First-principles data

Within PBEsol, HfFePd6 in P4/mmm (-2.4% biaxial strain in the (001) plane, other dimensions held) is found to have a mean distance to the nearest neighbour of 2.684 Å, a shortest distance from Hf to its first shell of neighbours of 2.689 Å and a longest distance from Hf to its first shell of neighbours of 2.756 Å.

C12H8O4S4 in C2221 (+2.4% biaxial strain in the (001) plane, other dimensions held) was studied in r²SCAN+D3(BJ)-ATM, where its mean electron effective mass equals 2.03 electron masses.

Within r²SCAN-L, chalcopyrite AgInS2 (uniaxial [110] strain of -1.5%) is found to have a calculated smallest direct gap of 0.714 eV. As measured, unstrained AgInS2 (chalcopyrite, I-42d) has a band gap of 1.87 eV (300 K).

Within LDA, C10H20N6NiO8S2 in #2 (under 1 GPa pressure) is found to have a volume of 8.1 Å³ per atom. Experiment gives C10H20N6NiO8S2 (P-1) at ambient pressure a volume of 9.36 Å³/atom (293 K, diffraction).

NaGaSb in #12 was studied in PET-OMat-S (machine-learned potential), where its formation energy equals -0.27 eV per atom.

Co3PtCu2 in #38 was studied in MACE-MPA-0 (machine-learned potential), where its bulk modulus equals 178 GPa.

TiNi6Al in #25 was studied in r2SCAN, where its density of states within about 0.2 eV of the Fermi level equals 0.783 states/eV per atom.

Ga2SSe2 in #71 was studied in PET-OMat-S (machine-learned potential), where its formation energy equals -0.35 eV per atom.

ZrTi2SeS5 in #8 was studied in HSE12, where its calculated band gap equals 1.17 eV.

Within LDA, SrScS2 in #166 is found to have a density of states within about 0.2 eV of the Fermi level of 0.409 states/eV per atom and a mean Fermi velocity of 5.409 10⁵ m/s.

Within MN12-SX, HgAsSb in #129 is found to have a density of states within about 0.2 eV of the Fermi level of 0.288 states/eV per atom.

Within HSE06, BaRu2SiP in #107 (uniaxial [001] strain of -2%) is found to have a density of states within about 0.2 eV of the Fermi level of 0.308 states/eV per atom, an energy relative to the unstrained cell of 1.798 meV/atom and a uniaxial stress, positive in tension of -1.450 GPa.

Pb2GeHgTe4 in #65 was studied in PET-MAD-S 1.6 (machine-learned potential), where its lowest optical phonon at the zone centre (negative if imaginary) equals -59.44 cm⁻¹.

Al2PAs in #160 was studied in PBEsol, where its energy relative to the I-42d order equals 5.267 meV/atom.

Within HSE06, SnPtO4 in #65 is found to have a formation energy of -1.08 eV per atom.

Hf4BP3 in Pm-3m was studied in SevenNet-0 (machine-learned potential), where its volume equals 17.0 Å³ per atom.

Within PET-MAD-S 1.6+D3(BJ) (machine-learned potential), CO2 in #60 (ε_biax = -1.5% in the (100) plane) is found to have a volume of 14.2 Å³ per atom. Experimentally, unstrained CO2 (Pa-3) has a volume of 14.82 Å³/atom (150 K, diffraction).

RbMoO3Cl in #11 (same cell size and shape as RbUO3Cl) was studied in HSE12, where its calculated smallest direct gap equals 2.776 eV.

Mg2Sn3O8 in #12 was studied in r2SCAN, where its bulk modulus equals 128 GPa.

Within HSEsol, V2NbIr3 in #123 is found to have an elastic constant C33 of 503.5 GPa, an elastic constant C44 of 166.2 GPa, a Poisson's ratio (Hill average) of 0.317, a longitudinal speed of sound in a polycrystal of 5.672 km/s, a transverse speed of sound in a polycrystal of 2.938 km/s and an elastic Debye temperature of 407.3 K.

Na2CuF4 in #14 (ε_biax = -1.2% in the (010) plane) was studied in r2SCAN, where its net magnetic moment equals 0.14 μB per atom.

USrO4 in #166 was studied in DD-RSH-CAM, where its calculated band gap equals 4.71 eV.

Within r2SCAN, MgAu4P2 in #136 is found to have a density of states within about 0.4 eV of the Fermi level of 0.153 states/eV per atom.

Within PBEsol, Fe3C in R-3c (spins parallel) is found to have a volume of 9.6 Å³ per atom. In experiments on Fe3C (Pnma), the volume is 9.66 Å³/atom (40 K, diffraction).

Within r2SCAN, Zr5O8 in R-3m is found to have a density of states within about 0.4 eV of the Fermi level of 0.228 states/eV per atom.

Within SevenNet-0 (machine-learned potential), ScMnPt2 in #123 (ε_biax = -1.2% in the (001) plane) is found to have an energy relative to the unstrained cell of 1.459 meV/atom and a mean in-plane stress, positive in tension of -1.230 GPa.

Rh2ZnPtBi8 in #139 was studied in PET-OMat-S (machine-learned potential), where its bulk modulus equals 65 GPa.

rock-salt RbF in Fm-3m was studied in TASK, where its calculated smallest direct gap equals 9.422 eV. Experimentally, it has a band gap of 10.3 eV.

Within PBEsol, Nb6Mo5Pt in Immm is found to have a density of states within about 0.4 eV of the Fermi level of 0.599 states/eV per atom.

Within WC, AuSnSb in #198 (remark: doubtful: it includes the strain energy of another functional's geometry) is found to have a formation energy of -0.15 eV per atom.

Within LDA, NaBeAs in #194 (ε_biax = -1% in the (10-10) plane) is found to have a volume of 17.4 Å³ per atom. As measured, unstrained NaBeAs (P63/mmc) has a volume of 18.85 Å³/atom (diffraction).

In7P6Sb in #8 was studied in PBEsol (remark: doubtful: the gap is so narrow that the bands may be crossed or inverted), where its calculated band gap equals 0.04 eV.